[r2SCAN] Pb3Ta2Nb2O13 (Cm): mean atomic volume = 15 A^3/atom
[PBE] Sr5Ge3 (I4/mcm, tetragonal): mean atomic volume = 33 A^3/atom [experimental value: volume 32.61 Å³/atom (298 K, diffraction)]
[r2SCAN] K5Na(IO3)6 (P1, triclinic): mean atomic volume = 17 A^3/atom
[r2SCAN+D4] mercury(II) molybdate (C2/c, monoclinic): mean atomic volume = 14 A^3/atom [experimental value: volume 13.58 Å³/atom (diffraction)]
[r2SCAN] La2Pt2InSnGe2 (Amm2, orthorhombic): mean atomic volume = 23 A^3/atom
[r2SCAN] ordered Na0.5Li0.5F (R-3m, rhombohedral): mean atomic volume = 10 A^3/atom
[PBE] V3Pt (P4/mmm, tetragonal): mean atomic volume = 14 A^3/atom [experimental value: V3Pt (Pm-3n): volume 13.95 Å³/atom (diffraction)]
[r2SCAN+rVV10] LuAgTe2 (P-421m): mean atomic volume = 28 A^3/atom